Computed values

## RuRh in No. 164
PBEsol results
density of states N(E) averaged over approximately EF ± 0.2 eV: 0.993 states/eV per atom
⟨vF⟩: 4.597 10⁵ m/s
Drude ħω_p (rms average over x, y and z): 7.527 eV
free-carrier plasma energy in the ab plane: 7.995 eV
ħω_p,c: 6.491 eV
orientationally averaged ρλ figure of merit: 4.968 10⁻¹⁶ Ω m²

## AlB2-type NbB2 in P6/mmm, +2% biaxial strain in the (11-20) plane
PBE results
density of states N(E) averaged over approximately EF ± 0.2 eV: 0.377 states/eV per atom
⟨vF⟩: 7.581 10⁵ m/s
Drude ħω_p (rms average over x, y and z): 8.114 eV
orientationally averaged ρλ figure of merit: 6.201 10⁻¹⁶ Ω m²
E_strain: 13.57 meV/atom
average in-plane stress (tensile positive): 11.31 GPa

## ScP (scandium monophosphide) in No. 225, lattice fixed to that of ScAs
PBE results
density of states N(E) averaged over approximately EF ± 0.2 eV: 0.122 states/eV per atom
isotropic shear modulus μ (Hill approximation): 51.78 GPa
Young's modulus E in the Hill approximation: 123.3 GPa
elastic stiffness coefficient c11: 140.2 GPa
elastic stiffness coefficient c12: 29.55 GPa
elastic stiffness coefficient c44: 49.53 GPa

## MgAgSb in F-43m, at 1.5 GPa
WC results
density of states N(E) averaged over approximately EF ± 0.2 eV: 0.154 states/eV per atom
⟨vF⟩: 7.146 10⁵ m/s

## CsCl-type TiOs
revTPSS results
density of states N(E) averaged over approximately EF ± 0.2 eV: 0.186 states/eV per atom
⟨vF⟩: 7.714 10⁵ m/s

## Hf2NbC2N in No. 107, lattice fixed to that of Hf2ZrC2N
rev-vdW-DF2 results
density of states N(E) averaged over approximately EF ± 0.2 eV: 0.302 states/eV per atom

## HfRuPdSi2 in No. 119, lattice fixed to that of HfRuNiSi2
r2SCAN results
density of states N(E) averaged over approximately EF ± 0.2 eV: 0.332 states/eV per atom

## TiWCuAl in No. 216
r2SCAN results
density of states N(E) averaged over approximately EF ± 0.2 eV: 0.779 states/eV per atom
⟨vF⟩: 2.140 10⁵ m/s
isotropic shear modulus μ (Hill approximation): 52.25 GPa
Young's modulus E in the Hill approximation: 141.6 GPa
elastic stiffness coefficient c11: 206.2 GPa
elastic stiffness coefficient c12: 140.6 GPa

## fluorite-type CoSi2 in Fm-3m
PBEsol results
density of states N(E) averaged over approximately EF ± 0.2 eV: 0.337 states/eV per atom
⟨vF⟩: 7.619 10⁵ m/s
Drude ħω_p (rms average over x, y and z): 6.470 eV
orientationally averaged ρλ figure of merit: 9.201 10⁻¹⁶ Ω m²
expt.: plasma energy 5.8 eV (optical)

## RhIrAl2 in No. 123, lattice fixed to that of RhNiAl2
SCAN results
density of states N(E) averaged over approximately EF ± 0.2 eV: 0.229 states/eV per atom
⟨vF⟩: 4.662 10⁵ m/s

## Ta2VNbC2 in No. 156
optB88-vdW results
density of states N(E) averaged over approximately EF ± 0.2 eV: 0.391 states/eV per atom

## LaIr3B2 in P6/mmm
r2SCAN results
density of states N(E) averaged over approximately EF ± 0.2 eV: 0.334 states/eV per atom

## LaCuAs2 in P4/nmm
LDA results
density of states N(E) averaged over approximately EF ± 0.2 eV: 0.251 states/eV per atom

## hexagonal close-packed osmium, at a pressure of 6 GPa
PBE results
density of states N(E) averaged over approximately EF ± 0.2 eV: 0.603 states/eV per atom
⟨vF⟩: 7.854 10⁵ m/s
isotropic shear modulus μ (Hill approximation): 272.5 GPa
Young's modulus E in the Hill approximation: 676.8 GPa
elastic stiffness coefficient c11: 786.8 GPa
elastic stiffness coefficient c12: 253.2 GPa
expt.: Os (P63/mmc) at ambient pressure: shear modulus 275.2 GPa (single crystal, Hill average of measured single-crystal constants), C11 749.5 GPa (single crystal, 300 K), C12 229.9 GPa (single crystal, 300 K); Os (hexagonal, P63/mmc) at ambient pressure: Young's modulus 620 GPa (298 K)

## hcp zinc metal in No. 194, ε_[11-20] = +3.6%, uniaxial
PBEsol results
density of states N(E) averaged over approximately EF ± 0.2 eV: 0.239 states/eV per atom
⟨vF⟩: 12.51 10⁵ m/s
Drude ħω_p (rms average over x, y and z): 9.524 eV
orientationally averaged ρλ figure of merit: 8.093 10⁻¹⁶ Ω m²
expt.: unstrained Zn (P63/mmc): plasma energy 10.01 eV

## TaAl in P4/mmm
PBEsol results
density of states N(E) averaged over approximately EF ± 0.2 eV: 0.344 states/eV per atom
⟨vF⟩: 5.453 10⁵ m/s
elastic stiffness coefficient c11: 367.6 GPa
elastic stiffness coefficient c12: 36.98 GPa
elastic stiffness coefficient c13: 115.8 GPa
elastic stiffness coefficient c33: 236.6 GPa